Calculated properties

Compound; Symmetry; Case; Method; Result; observed
Cu2 Sn1 Te3; No. 9; Cc-type ordering; PET-OMat-S (machine-learned potential); formation energy -0.15 eV/atom; Cu2 Sn1 Te3 (phase not stated): formation enthalpy = -118.7 kJ/mol (298 K, EMF)
C4H11NO2Te; Pmn21; -; GW (G₀W₀@HSE06); calculated smallest direct gap 6.155 eV; -
epsilon-NbN; No. 194; under 3 GPa; PBEsol+DMFT; "largest lasting moment of a d shell in the paramagnet 0.123 μB; largest instantaneous moment of a d shell 1.593 μB; mass enhancement of the quasiparticles 1.130"; -
Fe1 Ga1 Mn6 O2; No. 225; -; LDA+U; net magnetic moment 2.73 μB/atom; -
Rb2NbCl6; Fm-3m; on the lattice of Rb2NbBr6; PET-MAD-S 1.6 (machine-learned potential); "shear modulus (Hill average) 3.69 GPa; Young's modulus (Hill average) 8.61 GPa; elastic constant C11 8.93 GPa; elastic constant C12 1.98 GPa; elastic constant C44 3.84 GPa; Poisson's ratio (Hill average) 0.166"; -
HfZrTiVS8; P2/m; on the lattice of HfZrTiSnS8; r2SCAN+rVV10; "reflectance at 589 nm 35.81 %; refractive index at 589 nm 3.583; extinction coefficient at 589 nm 1.151; refractive index at 193 nm 1.824; extinction coefficient at 193 nm 1.550"; -
ordered Al₂Te₀.₅Se₂.₅; No. 5; -; DFT-PBEsol; calculated smallest direct gap 0.881 eV; -
ordered Ge₁.₅Si₁.₅C₂; No. 160; under 1 GPa; r2SCAN+rVV10; density of states within about 0.2 eV of the Fermi level 0.197 states/eV per atom; -
CO₂-III; No. 64; under 2 GPa; rev-vdW-DF2; volume 12.4 Å³/atom; CO2 (Pa-3) at ambient pressure: volume = 14.82 Å³/atom (150 K, diffraction)
Mg7 Se5 Te2; No. 160; +1% [112̄0] uniaxial strain; DFT-PBEsol; mean electron effective mass 0.18 m_e; -
Al1 In1 S4 Sr1; No. 125; -; DFT-PBEsol; calculated smallest direct gap 2.344 eV; -
rock-salt AmP; -; -; DFT-r2SCAN; net magnetic moment 3.00 μB/atom; -
Fe2 Mn1; No. 12; +3% axial strain along [010] at fixed cross-section; DFT-PBEsol; net magnetic moment 0.00 μB/atom; -
Ag2 Cl6 Ti1; No. 148; -; rev-vdW-DF2; formation energy -1.20 eV/atom; -
Br1 Hg1 I1; No. 36; under 2 GPa; HSE06+D3; "calculated smallest direct gap 2.869 eV; median energy of the optical transitions 6.606 eV"; Br1 Hg1 I1 (alloy, Cmc21) at ambient pressure: band gap = 2.7 eV (approximate absorption edge from UV-vis diffuse reflectance)
Co5Pd; P4/mmm; -; EAM (force field); volume 11.9 Å³/atom; -